DFT results

At the r2SCAN+rVV10 level, monoclinic Sn2MnSe3S3 (space group #8) (+1% biaxial strain in the (001) plane) shows a volume of 23.7 Å³ per atom.

According to MACE-MPA-0 (machine-learned potential), tetragonal Mn5Al3 (space group #140) has a volume of 13.2 Å³ per atom.

At the HSE level, monoclinic Ge3Sn3Si2 (space group #8) (+1.5% biaxial strain in the (001) plane) shows a volume of 26.6 Å³ per atom.

At the PET-MAD-S 1.6+D3(BJ) (machine-learned potential) level, tetragonal LiAlSe2 (space group #122) shows a volume of 22.7 Å³ per atom.

At the GGA-PBEsol level, In2GaAlP4 (space group R3m) (+1.6% biaxial strain in the (0001) plane) shows a volume of 23.3 Å³ per atom.

According to vdW-DF-C09, α-WCl6 (at 6 GPa) has a volume of 19.9 Å³ per atom. Experiment gives WCl6 (R-3) at ambient pressure a volume of 25.50 Å³/atom (diffraction).

According to HSE, B-type Sc2O3 (space group C2/m) (at 3 GPa) has a volume of 10.9 Å³ per atom. In the lab, Sc2O3 (Ia-3) at ambient pressure shows a volume of 11.80 Å³/atom (diffraction).

According to PET-OMat-S (machine-learned potential), monoclinic CoIrHf3Si4 (space group #8) has a volume of 15.8 Å³ per atom.